Calculated properties

CoNi7 [P-6m2] by r²SCAN → density of electronic states g(E) within roughly 0.4 eV on either side of the Fermi level 1.333 states/eV per atom, spin polarisation of the electronic states near the Fermi level -78.82 %, highest spin moment of any atom 2.053 μB
cubic Gd2 O4 Sr1 [Fd-3m] by HSE → computed largest E<sub>g</sub> near the Fermi energy 4.910 eV, computed energy of the lowest unoccupied state relative to the highest occupied state 4.910 eV, highest spin moment of any atom 6.840 μB [measured: Gd2 O4 Sr1 (Pnma): ordered moment 6.8 μB (for Gd, 1.6 K, powder neutron diffraction)]
Cd3HgTe4 [I-42m], Sb substituting for Te, 1 in 16 by r2SCAN+rVV10 → computed largest E<sub>g</sub> near the Fermi energy 0.587 eV, computed energy of the lowest unoccupied state relative to the highest occupied state 0.000 eV [measured: Cd0.75Hg0.25Te (alloy, F-43m): optical gap 1.03 eV (film, electrodeposited, annealed at 300 C, optical absorption)]
ramsdellite TiO<sub>2</sub>, Ca replacing Ti, 12.5% Ca by HSE (remark: doubtful) → computed largest E<sub>g</sub> near the Fermi energy 2.129 eV [measured: undoped TiO2 (phase not stated): band gap 3.1 eV (approximate)]
monoclinic Br6 K2 Ru1 [C2/m] by BLYP → net spin moment 0.2 Bohr magnetons per atom
cubic Sc<sub>2</sub>O<sub>3</sub> [Ia-3], Si replacing O, 1 in 24 by DD-RSH-CAM → computed energy of the lowest unoccupied state relative to the highest occupied state 3.169 eV
LuWO4 [P2/c], Re substituting for W, 1 in 4 by r²SCAN → lattice parameter along the a axis 5.028 Å, unit cell dimension b 5.512 Å, c-axis length 5.210 Å, doped-site bond distance d<sub>avg</sub>, averaged over the 6 nearest neighbours 2.034 Å, per-atom volume change ΔV/V<sub>0</sub> 1.352 %
rhombohedral C1 Ga1 Nb2 [R-3m] by r2SCAN+D3(BJ)-ATM (remark: doubtful: it includes the strain energy of another functional's geometry) → enthalpy of formation -0.5 eV atom⁻¹
monoclinic Mo1 P2 Sb2 W1 [Cm], Te replacing Sb (next to 1 Mo, 1 P and 2 W), 25% Te by GGA-PBEsol → density of electronic states g(E) within roughly 0.4 eV on either side of the Fermi level 0.377 states/eV per atom
cubic Al1 Co1 Cu1 Ir1 [F-43m], (110)-oriented surface, 6.2 Å film by vdW-DF → density of electronic states g(E) within roughly 0.2 eV on either side of the Fermi level 1.081 states/eV per atom, spin polarisation of the electronic states near the Fermi level -62.19 %, highest spin moment of any atom 1.458 μB
trigonal Ag1 Pd1 S4 V2 [P-3m1] by HSE → density of electronic states g(E) within roughly 0.4 eV on either side of the Fermi level 0.237 states/eV per atom
orthorhombic As4 Au3 Ba2 Cu1 [C222] by HSE → density of electronic states g(E) within roughly 0.4 eV on either side of the Fermi level 0.300 states/eV per atom
Ti2Ir2Sn [P4/mbm], neutral Sn vacancy, 30-atom cell by r²SCAN → mean radial displacement of the defect's first coordination shell (positive outward) 0.008 Å, maximum host-atom displacement 0.053 Å
orthorhombic Au4 Cu1 Ga2 [Pbam], (110)-oriented surface, 10.9 Å film by HSEsol → computed band gap E<sub>g</sub> 0.0 eV
cubic Cl6 K2 Mn1 [Fm-3m], F replacing Cl, 1 in 24 by GGA-PBEsol → total spin magnetic moment of the cell 12 μB
tetragonal Ru1 Ta5 [P4/mmm] by GGA-PBEsol → volume per atom 17 Å³/atom
MgZrCo4 [F-43m], Al substituting for Mg, 1 in 4 by HSE (remark: doubtful: it includes the strain energy of another functional's geometry) → substitutional energy -1.0 eV
Co2Al2Si [P-3m1], Pb substituting for Al, 1 in 12 by GGA-PBEsol → substitutional energy 2.0 eV
orthorhombic Cd2 Cu1 Mg1 [Fmmm] by HSE → density of electronic states g(E) within roughly 0.4 eV on either side of the Fermi level 0.239 states/eV per atom
RhAsTe [P21/c] by r²SCAN → enthalpy of formation -0.6 eV atom⁻¹
orthorhombic Fe2 Ge1 O5 [Cmcm], (010)-oriented surface, 9.8 Å film by HSE (remark: doubtful) → electron affinity χ 5.9 eV
NbCrW2Os12 [P3m1] by MACE-MPA-0 (machine-learned potential) → enthalpy of formation -0.1 eV atom⁻¹
orthorhombic Ni5 Pt6 Zn1 [Immm], (001)-oriented surface, 11.4 Å film by r²SCAN (remark: doubtful) → surface energy γ 2.3 J m-2
monoclinic Ni3 Pd1 Pt1 [C2/m], Co replacing Pd, 1 in 6 by r²SCAN → density of electronic states g(E) within roughly 0.4 eV on either side of the Fermi level 1.015 states/eV per atom, spin polarisation of the electronic states near the Fermi level -67.02 %, total spin magnetic moment of the cell 20.05 μB, highest spin moment of any atom 2.198 μB
beta-Hg [I4/mmm], neutral vacancy, 32-atom cell, from the pure elements by PET-MAD-S 1.6 (machine-learned potential) (remark: doubtful: it relaxed to a cell whose proportions differ from the given one's by over 8%) → defect formation enthalpy ΔH<sub>f</sub> 0.3 eV
LiUO3 [R3c], (11-20) surface, 10.8 Å film by GGA-PBEsol → net spin moment 0.2 Bohr magnetons per atom
hexagonal Mo2 P3 [P-6m2], Te replacing P (6-fold site), 1 in 21 by r2SCAN+D3(BJ) → density of electronic states g(E) within roughly 0.4 eV on either side of the Fermi level 0.268 states/eV per atom
hexagonal Al3 Ni1 Sc3 Si2 [P-62m], (10-10)-oriented surface, 17.0 Å film by HISS → density of electronic states g(E) within roughly 0.2 eV on either side of the Fermi level 0.293 states/eV per atom
trigonal Ag1 Co2 [P-3m1], (10-11)-oriented surface, 6.7 Å film by GGA-PBEsol → density of electronic states g(E) within roughly 0.2 eV on either side of the Fermi level 1.014 states/eV per atom, spin polarisation of the electronic states near the Fermi level -65.46 %, highest spin moment of any atom 1.807 μB
monoclinic C5 Sc8 [C2/m], Zr replacing Sc (site 2 of 3), 1 in 16 by r²SCAN → density of electronic states g(E) within roughly 0.4 eV on either side of the Fermi level 0.562 states/eV per atom
monoclinic C3 Cs1 N3 Ni1 S3 [P2<sub>1</sub>/c], neutral vacancy on the C sublattice (site 3 of 3), 44-atom cell by BEEF-vdW (remark: doubtful: the moment doesn't fit the electron count, so bands are partly filled on this k-mesh) → total spin magnetic moment of the cell 7.862 μB, highest spin moment of any atom 1.471 μB
In7GaSe8 [Cm], sheet, 2 layers by r2SCAN+D3(BJ)-ATM (remark: doubtful) → electron affinity χ 4.3 eV